Simulation summary

HSE06 predicts that tetragonal CuNaTe (space group P4/nmm) has a theoretical least direct gap of 1.64 eV, a density of 5.16 g/cm³ and an energy above competing phases of 8 meV/atom.

HSE06 predicts that PH3 (space group R3m) has a theoretical least direct gap of 5.24 eV.

HSE06 gives orthorhombic CsI5Tl4 (space group Cmmm) a theoretical least direct gap of 3.13 eV.

HSE06 gives orthorhombic ordered RbIn0.5Ga0.5H2 (space group Amm2) a theoretical least direct gap of 1.53 eV.

HSE06 predicts that monoclinic BKS2 (space group C2/c) has a theoretical least direct gap of 3.97 eV.

r2SCANh gives trigonal As2O6Pd (space group P-31m) a theoretical least direct gap of 3.24 eV and a density of 6.21 g/cm³.

HSE06 gives tetragonal Cs2Cu2Se4Ti (space group P42/mcm) a theoretical least direct gap of 2.67 eV.

HSE06 predicts that rhombohedral CdF6Pb (space group R-3) has a theoretical least direct gap of 4.30 eV.

HSE06 predicts that rhombohedral C2CdO6Sr (space group R-3) has a theoretical least direct gap of 6.09 eV.

HSE06 predicts that tetragonal BH4Li (space group I-4) has a theoretical least direct gap of 8.37 eV.

r2SCAN+U predicts that orthorhombic F5MnNi (space group Immm) has a theoretical least direct gap of 1.50 eV.

HSE06 predicts that rhombohedral AlBe2CN (space group R3m) has a theoretical least direct gap of 3.27 eV.

HSE06 predicts that BaHgTe2 (space group Pmc21) has a theoretical least direct gap of 1.38 eV.

HSE06 predicts that orthorhombic As2Ca2Cd (space group Cmc21) has a theoretical least direct gap of 1.58 eV. Measurements on it find a band gap of 1.0 eV (UV/vis absorption).

PBE0 gives cubic AlF6K2Li (space group Fm-3m) a theoretical least direct gap of 10.79 eV, a density of 3.07 g/cm³ and an energy above competing phases of -22 meV/atom. In experiments on AlF6K2Li (high-temperature form, P3m1), the density is 2.998 g/cm³ (single crystal, X-ray density, X-ray diffraction).

HSE06 gives trigonal Br7Nb3Se (space group P3m1) a theoretical least direct gap of 1.56 eV.

HSE06 predicts that orthorhombic CsHf2LuO6 (space group Cmcm) has a theoretical least direct gap of 6.23 eV.

r2SCAN+rVV10 predicts that Sc2InCl2F5 (space group I4/mmm) has a theoretical least direct gap of 3.89 eV.

r2SCAN+U gives trigonal Ag2F6Mn (space group P-31m) a theoretical least direct gap of 1.61 eV.

HSE06 gives orthorhombic F4KNaPd (space group Pmmm) a theoretical least direct gap of 3.17 eV.

HSE06 predicts that monoclinic BrCuS (space group P21/c) has a theoretical least direct gap of 0.82 eV.

PBE gives rhombohedral F6MnV (space group R-3) a theoretical least direct gap of 0.23 eV.

PBE0 gives monoclinic B6Mg5O14 (space group C2/c) a theoretical least direct gap of 7.97 eV, a density of 2.82 g/cm³ and an energy above competing phases of 26 meV/atom.

r2SCANh gives AgF2 (space group Cmce) a theoretical least direct gap of 2.19 eV and a density of 5.84 g/cm³. As measured, AgF2 (Pbca) has a density of 5.942 g/cm³ (293 K). As measured, AgF2 (alpha-AgF2, Pbca) has a band gap of 2.2 eV (ceramic, spectroscopic ellipsometry).

HSE06 gives monoclinic BeP2Sr2 (space group P21/c) a theoretical least direct gap of 1.70 eV.

r2SCAN+rVV10 gives Mn2CrHf2N5 (space group P1) a theoretical least direct gap of 0.86 eV.

r2SCAN+U gives orthorhombic FeLiO2 (space group Pmc21) a theoretical least direct gap of 3.69 eV.

r2SCAN+rVV10 predicts that Tl2HgGeS4 (space group I-42m) has a theoretical least direct gap of 1.26 eV.

r2SCAN predicts that monoclinic AlBa2GdO5 (space group P21/m) has a theoretical least direct gap of 4.07 eV.

r2SCAN gives CuZn2Mn3O8 (space group P-1) a theoretical least direct gap of 0.79 eV.

HSE06 predicts that CsAgI2 (space group I-42d) has a theoretical least direct gap of 2.81 eV.

HSEsol predicts that tetragonal Br5Cs2Pd (space group I4/mmm) has a theoretical least direct gap of 1.79 eV, a density of 4.35 g/cm³ and an energy above competing phases of 3 meV/atom.